How well do first-principles methods describe defect chalcopyrite HgGa2S4 (I-4)?

Band gap: calculated: mBJ, on the r2SCAN structure 2.72 eV; DFT-r2SCAN 2.05 eV; DFT-PBEsol 1.61 eV; r2SCAN+rVV10 2.07 eV; PBE0 3.33 eV; DFT-HSE06 2.66 eV; HISS, on the r2SCAN structure 3.12 eV; PBE0@PBE 3.29 eV; DFT-PBE 1.57 eV; PBE0, on the r2SCAN structure 3.32 eV; DFT (LDA) 1.59 eV; B3LYP, on the r2SCAN structure 2.92 eV; evGW0, on the r2SCAN structure 3.14 eV; CAM-B3LYP, on the r2SCAN structure 5.27 eV | expt.: 2.84 eV; 2.79 eV
Density: calculated: DFT-r2SCAN 4.85 g/cm³; DFT-PBEsol 5.005 g/cm³; r2SCAN+rVV10 4.96 g/cm³; DFT-HSE06 4.81 g/cm³; DFT-PBE 4.689 g/cm³; r2SCANh 4.87 g/cm³ | expt.: 4.95 g/cm³ (direct experimental density, not x-ray)
Volume: calculated: HSEsol 22.15 Å³/atom; PBE0 23.03 Å³/atom; CHGNet 0.3.0 (machine-learned potential) 23.85 Å³/atom; r2SCAN+D3(BJ) 22.58 Å³/atom; DFT-HSE06 23.11 Å³/atom; SCAN 22.65 Å³/atom; DFT-r2SCAN 22.88 Å³/atom; revTPSS 22.95 Å³/atom; DFT (LDA) 21.43 Å³/atom; DFT-PBEsol 22.2 Å³/atom; revPBE 24.63 Å³/atom; vdW-DF3-opt2 22.55 Å³/atom; rev-vdW-DF2 22.73 Å³/atom; DFT-PBE 23.7 Å³/atom | expt.: 22.21 Å³/atom (diffraction)
Lattice constant c: calculated: optB86b-vdW 10.28 Å; DFT (LDA) 10.14 Å; OFR2 10.22 Å; DFT-r2SCAN 10.26 Å; DFT-HSE06 10.32 Å; DFT-PBEsol 10.23 Å; optB88-vdW 10.34 Å; rev-vdW-DF2 10.3 Å; SCAN 10.28 Å; DFT-PBE 10.41 Å; revTPSS 10.25 Å; rVV10 10.38 Å; vdW-DF3-opt2 10.28 Å; PBE0 10.31 Å | expt.: 10.21 Å (chalcopyrite type, XRD); 10.23 Å (defect chalcopyrite, 298 K)
Lattice constant a: calculated: AM05 5.557 Å; DFT-PBE 5.645 Å; r2SCAN+D4 5.553 Å; LAK 5.668 Å; vdW-DF-cx 5.517 Å; SCAN 5.554 Å; DFT-r2SCAN 5.586 Å; DFT-PBEsol 5.511 Å; optB88-vdW 5.589 Å; r2SCANh 5.579 Å; DFT (LDA) 5.429 Å; vdW-DF2 5.783 Å; PBE0 5.592 Å; DFT-HSE06 5.597 Å | expt.: 5.507 Å (tetragonal); 5.49 Å
Bulk modulus: calculated: PET-OMAD-S (machine-learned potential) 38.73 GPa; DFT-PBEsol 41.18 GPa; DFT-PBE 36.66 GPa; DFT-r2SCAN 44 GPa; PET-OMat-S (machine-learned potential) 36.55 GPa; r2SCAN+rVV10 46 GPa | expt.: 48.1 GPa (defect chalcopyrite, powder, high-pressure experiment)
Direct gap: calculated: DD-r2SCANH with spin-orbit coupling, on the r2SCAN structure 3.01 eV; GW (G0W0@PBE) 2.63 eV; DFT (LDA) 1.59 eV; DFT-HSE06 2.66 eV; evGW0, on the r2SCAN structure 3.14 eV; vdW-DF-cx 1.59 eV; BEEF-vdW 1.59 eV; LAK 2.21 eV; HSE06, on the r2SCAN structure 2.66 eV; DFT-PBE 1.55 eV; DFT-PBEsol 1.61 eV; PBE0 3.33 eV; DFT-r2SCAN 2.05 eV; rev-vdW-DF2 1.51 eV | expt.: 2.84 eV (smallest direct gap); 2.85 eV (smallest direct gap, single crystal, 300 K, approximate, onset of direct transitions, Schottky barrier photosensitivity spectrum)